TiMoCN [Pmm2] was studied in MACE-MPA-0 (machine-learned potential), where its mean atomic volume equals 10.1 Å³ per atom. rhombohedral Bi [R-3m] (+1.5% uniaxial strain along [1-100]) was studied in r2SCAN+rVV10, where its mean atomic volume equals 35.6 Å³ per atom. Experiment gives unstrained Bi (R-3m) a volume of 35.38 Å³/atom (diffraction). Within vdW-DF3-opt2, In2PbI6 [R3] is found to have a mean atomic volume of 40.8 Å³ per atom. Within r2SCAN, Al2B3P4Sb [R3m] is found to have a mean atomic volume of 16.5 Å³ per atom. Within HSE06, In4NPSbAs [I-4] is found to have a mean atomic volume of 25.0 Å³ per atom. NbVF6 [I4/mmm] (+4.5% biaxial strain in the (001) plane) was studied in MACE-MPA-0 (machine-learned potential), where its mean atomic volume equals 18.5 Å³ per atom. CaRhAl4Si2 [P4/mmm] was studied in HSE12s, where its mean atomic volume equals 17.7 Å³ per atom. TiNiGe [Pnma] was studied in PBEsol, where its mean atomic volume equals 13.5 Å³ per atom. Within r2SCAN, Y4In3GaSe2 [Pm] (+2.4% uniaxial strain along [010]) is found to have a mean atomic volume of 25.3 Å³ per atom. InGa3PSb2As [Pmm2] (-2% uniaxial strain along [001]) was studied in r2SCAN, where its mean atomic volume equals 26.3 Å³ per atom. In2PN [P-4m2] was studied in PBEsol, where its mean atomic volume equals 20.0 Å³ per atom. hafnium indium carbide MAX phase (at 12 GPa) was studied in LDA, where its mean atomic volume equals 15.7 Å³ per atom. Tl3AsSe3 (thallium arsenic selenide) [R3m] (at 0.5 GPa) was studied in PET-MAD-S 1.6 (machine-learned potential), where its mean atomic volume equals 29.6 Å³ per atom. Experiment gives Tl3AsSe3 (R3m) at ambient pressure a volume of 28.50 Å³/atom (diffraction). Within PBEsol, Ca2LaNbO6 [R-3] is found to have a mean atomic volume of 14.2 Å³ per atom. Pt3Si2 [Cmcm] was studied in r2SCAN, where its mean atomic volume equals 15.0 Å³ per atom. NaLi3Be2Te2S2 [Cm] was studied in r2SCAN+rVV10, where its mean atomic volume equals 19.2 Å³ per atom. CuPt-ordered Ga0.5Al0.5As was studied in vdW-DF-cx, where its mean atomic volume equals 24.0 Å³ per atom. TiRh2Ga [I4/mmm] was studied in LAK, where its mean atomic volume equals 14.6 Å³ per atom. Within r2SCAN+D3(BJ), GeBiSe3 [P-31m] is found to have a mean atomic volume of 28.0 Å³ per atom. Within r2SCAN+SOC, Al3B3As4Sb2 [P3m1] (-0.75% biaxial strain in the (0001) plane) is found to have a mean atomic volume of 19.8 Å³ per atom. BaAuZn2Si [I4mm] was studied in HSEsol, where its mean atomic volume equals 21.0 Å³ per atom. Within rVV10, MgNbVO2F8 [Cm] is found to have a mean atomic volume of 15.1 Å³ per atom. CaF2 (calcium fluoride) [Fm-3m] was studied in vdW-DF3-opt1, where its mean atomic volume equals 13.2 Å³ per atom. In the lab, it shows a volume of 13.59 Å³/atom (diffraction). ordered Rb0.5Cs0.25K0.25AgS [C2/m] was studied in PET-OMat-S (machine-learned potential), where its mean atomic volume equals 28.3 Å³ per atom.